DFT results

rhombohedral CsCl3 (R-3m, no. 166) by LDA -> volume per atom 43.7 Å^3/atom
orthorhombic Ti2NbAl5 (Pmm2, no. 25) by MS-B86bl -> volume per atom 16.2 Å^3/atom
rhombohedral Cd3Zn4Te7 (R3m, no. 160) by r2SCAN+rVV10 -> volume per atom 30.8 Å^3/atom
NbIr (P4/mmm) by MS2 -> volume per atom 15.6 Å^3/atom [measured: volume 15.67 Å³/atom (diffraction)]
Na2LiRhH6 (Fm-3m) by LDA -> volume per atom 8.9 Å^3/atom
cubic PtAg3 (Pm-3m, no. 221), under biaxial strain of +2% in the (111) plane by PBEsol -> volume per atom 16.4 Å^3/atom
orthorhombic Nb2Ir3Pt3 (Fmmm, no. 69) by HSE06 -> volume per atom 15.0 Å^3/atom
zircon scandium vanadate by MACE-MPA-0 (machine-learned potential) -> volume per atom 12.3 Å^3/atom [measured: volume 11.72 Å³/atom (diffraction)]
RhCu2Al (F-43m) by PBEsol -> volume per atom 12.5 Å^3/atom
HgO (R3m) by PBEsol -> volume per atom 17.2 Å^3/atom [measured: HgO (Imm2): volume 16.13 Å³/atom (diffraction)]
monoclinic Co2Fe3 (C2/m, no. 12) by MEAM (force field) -> volume per atom 11.5 Å^3/atom
tetragonal CoSn2 (cobalt distannide) (I4/mcm, no. 140) by HISS -> volume per atom 17.3 Å^3/atom [measured: volume 18.42 Å³/atom (diffraction)]
1T-tantalum diselenide (P-3m1, no. 164), -1.6% strain applied along the [11-20] axis by rev-vdW-DF2 -> volume per atom 22.0 Å^3/atom [measured: unstrained TaSe2 (P63/mmc): volume 21.58 Å³/atom (diffraction)]
CaAgO2 (C2/m) by vdW-DF3-opt1 -> volume per atom 13.2 Å^3/atom
trigonal ordered Si0.5Sn0.5 (P3m1, no. 156), under biaxial strain of -1.2% in the (10-10) plane by r2SCAN -> volume per atom 26.8 Å^3/atom
trigonal GaAlAsSb (P3m1, no. 156) by PBEsol -> volume per atom 25.7 Å^3/atom
tetragonal Na2Ag2Br3I (P4/mmm, no. 123) by HSE06 -> volume per atom 27.2 Å^3/atom
monoclinic Hg2Ge2P3As (C2, no. 5) by PET-OMat-S (machine-learned potential) -> volume per atom 24.0 Å^3/atom
rutile germanium dioxide by r2SCAN-L -> volume per atom 9.5 Å^3/atom [measured: volume 9.23 Å³/atom (diffraction)]
cubic V3SnN (Pm-3m, no. 221) by PET-MAD-S 1.6 (machine-learned potential) -> volume per atom 12.9 Å^3/atom
BaZn3In (I4mm) by LDA -> volume per atom 22.0 Å^3/atom
Be2CdZn2S5 (R3m), +3% biaxial strain in the (11-20) plane by HSE06 -> volume per atom 19.3 Å^3/atom
triclinic HfSnTe4 (P-1, no. 2) by rVV10 (remark: doubtful: it relaxed to a cell whose proportions differ from the given one's by over 8%) -> volume per atom 33.5 Å^3/atom
In3AlN3Sb (P3m1) by PET-OMat-S (machine-learned potential) -> volume per atom 18.9 Å^3/atom